Simulation summary

r²SCAN+D3(BJ) predicts that SbGaSe$_{2}$Te (space group R3m, no. 160) has a cell length a of 3.943 angstrom, a c lattice constant of 57.64 angstrom, a mass density of 6.124 g/cm³, a ⟨d$_{NN}$⟩ of 2.764 angstrom, a minimum distance from Te to its nearest neighbors of 2.670 angstrom and a maximum first-shell bond length around tellurium of 2.922 angstrom.
r²SCAN predicts that Mo2Si (space group P-31m) (-0.75% biaxial strain in the (0001) plane) has a cell length a of 5.820 angstrom, a c lattice constant of 5.377 angstrom, a mass density of 6.949 g/cm³, a ⟨d$_{NN}$⟩ of 2.411 angstrom, a minimum distance from Si to its nearest neighbors of 2.470 angstrom and a maximum first-shell bond length around silicon of 2.471 angstrom.
HSE06+D3 gives CH3N3O2Se (space group P-1) a cell length a of 5.810 angstrom, a unit-cell edge length b of 6.058 angstrom, a c lattice constant of 7.850 angstrom, a mass density of 2.308 g/cm³, a ⟨d$_{NN}$⟩ of 1.267 angstrom and a minimum distance from C to its nearest neighbors of 1.087 angstrom.
PBEsol predicts that anti-ThCr2Si2-type Gd$_{2}$BiO$_{2}$ (-2% biaxial strain in the (001) plane) has a cell length a of 3.793 angstrom, a c lattice constant of 13.68 angstrom, a mass density of 9.373 g/cm³, a ⟨d$_{NN}$⟩ of 2.483 angstrom, a minimum distance from O to its nearest neighbors of 2.228 angstrom and a maximum first-shell bond length around oxygen of 2.228 angstrom. Experimentally, unstrained Gd2BiO2 (I4/mmm) has a = 3.918 Å (powder).